compound  symmetry  system  observed  method  remark  result
intermetallic Y5CuIn4  No. 123  -  -  OFR2  -  DOS near E_F (about ±0.2 eV) 0.630 states/eV per atom
intermetallic La3Ni2  No. 139  -  -  PBEsol  -  DOS near E_F (about ±0.2 eV) 1.233 states/eV per atom; isotropic shear modulus μ (Hill approximation) 11.09 GPa; E_Hill 30.62 GPa; elastic constant C11 83.30 GPa; elastic constant C12 41.01 GPa; elastic constant C13 27.20 GPa
FeBiO (iron bismuth oxide)  No. 166  -  -  r²SCAN  -  heat of formation -0.67 eV atom⁻¹
SnPbSi6C4Ge4  No. 38  -  -  optB86b-vdW  doubtful: it includes the strain energy of another functional's geometry  heat of formation 0.35 eV atom⁻¹
AgCuIn2S4 (silver copper indium sulfide)  No. 121  +3.38% shear, axes [001] and [110]  -  N12  -  lowest photon energy hν with α ≥ 10 μm⁻¹ 1.926 eV; reflectance at 589 nm 24.69 %; refractive index at a wavelength of 589 nm 2.818; k (589 nm) 0.623; refractive index at a wavelength of 193 nm 2.125; k (193 nm) 1.785
Cs2SnCl2At2  No. 139  at a pressure of 1 GPa  -  HSE06  -  electron effective mass m* 0.27 m0
scheelite strontium tungstate  No. 88  -  -  AK13  -  calculated smallest valence-to-conduction band gap at the same k-point 5.019 eV
intermetallic ZrPdAuPb  No. 216  -  -  HSEsol  -  DOS near E_F (about ±0.2 eV) 0.303 states/eV per atom; mean Fermi velocity ⟨v_F⟩ 8.696 10⁵ m/s
intermetallic TaMo6  No. 69  -  -  PBEsol  without LO-TO splitting  highest optical phonon frequency at Γ 263 cm-1
WMoC  Pca21  +0.8% uniaxial strain along [001]  -  r²SCAN  -  average volume per atom 12.5 Å³/atom
Hf2VS2Se4  Cm  +1% biaxial strain in the (001) plane  -  r2SCAN+D3(BJ)  -  DOS near E_F (about ±0.2 eV) 0.311 states/eV per atom; electron spin polarization in an energy window around E_F 71.59 %; maximum local spin moment 1.387 μ_B; strain energy 1.381 meV per atom; mean biaxial stress (tension positive) 1.110 GPa
P8Se11O  No. 1  -  -  MACE-MPA-0+D3(BJ) (machine-learned potential)  -  isotropic shear modulus μ (Hill approximation) 9.21 GPa; E_Hill 23.68 GPa; Poisson's ratio ν_H in the Hill approximation 0.285
Ag3P11 (silver phosphide)  No. 8  biaxially strained by -4.5% in the (001) plane  -  r²SCAN  -  electron effective mass m* 0.45 m0
intermetallic ZrRu8  No. 139  -  -  PBEsol  -  DOS near E_F (about ±0.2 eV) 1.095 states/eV per atom
MgLa3N (magnesium lanthanum nitride)  No. 47  -  -  v2-sregTM  -  DOS near E_F (about ±0.2 eV) 1.057 states/eV per atom
intermetallic Mg4PdAu2  No. 166  -  -  PBEsol  -  heat of formation -0.58 eV atom⁻¹
LiNbO3-type ZnTiO3  R3c  +1.5% shear strain between [0001] and [1-100]  unstrained ZnTiO3 (R-3): band gap = 3.1 eV  HSE06  -  calculated bandgap energy 4.60 eV
TiWPtSi3 (titanium tungsten platinum silicide)  No. 38  -  -  optB88-vdW  doubtful: it includes the strain energy of another functional's geometry  heat of formation -0.21 eV atom⁻¹
intermetallic CoNiAl2  No. 123  -  -  EAM (force field)  -  wavenumber of the lowest-lying optical phonon at the Brillouin zone centre (negative if imaginary) 160.0 cm-1
carbon disulfide  No. 136  biaxially strained by +1.5% in the (001) plane  unstrained CS2 (Cmce): density = 1.554 g/cm³  HSE06+D3  -  unit-cell parameter a 5.522 Å; unit-cell parameter c 6.200 Å; theoretical density 1.338 g/cm^3; average nearest-neighbor distance ⟨d_NN⟩ 1.542 Å; shortest C–X distance (X in the first shell) 1.542 Å; maximum first-shell bond length around carbon 1.542 Å
Ca2AuGe2 (calcium gold germanide)  No. 12  -  -  MACE-MPA-0 (machine-learned potential)  -  average volume per atom 23.2 Å³/atom
Bi2Se2Te  No. 160  biaxially strained by +1% in the (0001) plane  unstrained Bi2Se2Te (alloy, R-3m): band gap = 0.25 eV (ARPES at 10-80 K)  evGW0@r2SCAN  -  calculated smallest valence-to-conduction band gap at the same k-point 0.698 eV
HSbS2  No. 12  -  -  LDA  -  electron effective mass m* 0.35 m0
HfPdSi (hafnium palladium silicide)  No. 62  biaxially strained by +1.5% in the (001) plane  -  r²SCAN  -  strain energy 7.125 meV per atom; mean biaxial stress (tension positive) 4.677 GPa
Ge4SnS3Te2  No. 160  -  -  rev-vdW-DF2  -  calculated smallest valence-to-conduction band gap at the same k-point 0.457 eV
Ag5FCl4  I4/mmm  -  -  r²SCAN  -  heat of formation -0.69 eV atom⁻¹
lutetium dicarbide  No. 12  -  -  r²SCAN  -  K_0 130 GPa
La2YScO6 (lanthanum yttrium scandium oxide)  No. 14  biaxially strained by -0.8% in the (001) plane  -  MACE-MPA-0+D3(BJ) (machine-learned potential)  -  average volume per atom 14.1 Å³/atom
Mo4CrSi3 (molybdenum chromium silicide)  No. 140  +1% biaxial strain in (100), no Poisson relaxation  -  MACE-MPA-0 (machine-learned potential)  -  strain energy 4.696 meV per atom; mean biaxial stress (tension positive) 5.269 GPa
8H-SiC  P63mc  -2.4% biaxial strain in the (11-20) plane  unstrained SiC (α, wurtzite, P63mc): electron mass = 0.6 m_e  LDA  -  electron effective mass m* 0.38 m0
intermetallic CuCo3Al2  No. 123  -  -  HISS  -  DOS near E_F (about ±0.2 eV) 0.208 states/eV per atom; electron spin polarization in an energy window around E_F -14.80 %; maximum local spin moment 1.778 μ_B
SnSi5  P2/c  on the lattice of GeSi5  -  r²SCAN  -  average nearest-neighbor distance ⟨d_NN⟩ 2.336 Å; average distance from the Sn site to its 4 nearest neighbors 2.497 Å